{"compound": "cesium gold sulfide CsAu₃S₂", "space_group": "P6₃/mmc", "method": "HSEsol", "average volume per atom [Å³ per atom]": 36.2, "observed": "CsAu3S2 (P-3m1): volume 28.11 Å³/atom (diffraction)"}
{"compound": "vanadium molybdenum nitride VMoN₂", "space_group": "P6₃/mmc", "method": "DFT-r2SCAN", "average volume per atom [Å³ per atom]": 9.5}
{"compound": "HSF", "space_group": "P-4", "method": "r2SCAN+D4", "average volume per atom [Å³ per atom]": 13.2}
{"compound": "potassium cobalt tungsten oxide KCoW₂O₈", "space_group": "P-3m1", "method": "DFT-r2SCAN", "average volume per atom [Å³ per atom]": 15.5}
{"compound": "rubidium silver bismuth bromide Rb₂AgBiBr₆", "space_group": "Fm-3m", "method": "DFT-HSE06", "average volume per atom [Å³ per atom]": 36.5}
{"compound": "Sc3Rh2PtSn3", "space_group": "P-62m", "method": "DFT-r2SCAN", "average volume per atom [Å³ per atom]": 19.0}
{"compound": "ScSI", "space_group": "P6₃mc", "method": "DFT-PBE", "average volume per atom [Å³ per atom]": 32.2}
{"compound": "hafnium platinum carbide Hf₃PtC", "space_group": "P4/mmm", "method": "DFT-r2SCAN", "average volume per atom [Å³ per atom]": 16.8}
{"compound": "CsCdTl3", "space_group": "P4/nmm", "method": "DFT-r2SCAN", "average volume per atom [Å³ per atom]": 35.3}
{"compound": "ScNi2B2", "space_group": "I4/mmm", "method": "r2SCAN+rVV10", "average volume per atom [Å³ per atom]": 10.0}
{"compound": "GaGe2IBr6", "space_group": "P-1", "method": "r2SCAN+D4", "average volume per atom [Å³ per atom]": 33.7}
{"compound": "AgPbSeF", "space_group": "R-3m", "method": "r2SCAN+rVV10", "average volume per atom [Å³ per atom]": 21.5}
{"compound": "thorium heptaphosphide", "space_group": "P2₁2₁2₁", "method": "DFT-r2SCAN", "average volume per atom [Å³ per atom]": 19.0}
{"compound": "silver cobalt chloride AgCoCl₃", "space_group": "P3m1", "method": "r2SCAN+rVV10", "average volume per atom [Å³ per atom]": 20.8}
{"compound": "phosphorus", "space_group": "R-3m", "method": "optB86b-vdW", "average volume per atom [Å³ per atom]": 16.0, "observed": "P (Cmce): volume 19.03 Å³/atom (293 K, diffraction)"}
{"compound": "fcc yttrium dihydride", "method": "DFT-r2SCAN", "average volume per atom [Å³ per atom]": 11.7, "observed": "volume 11.71 Å³/atom (diffraction)"}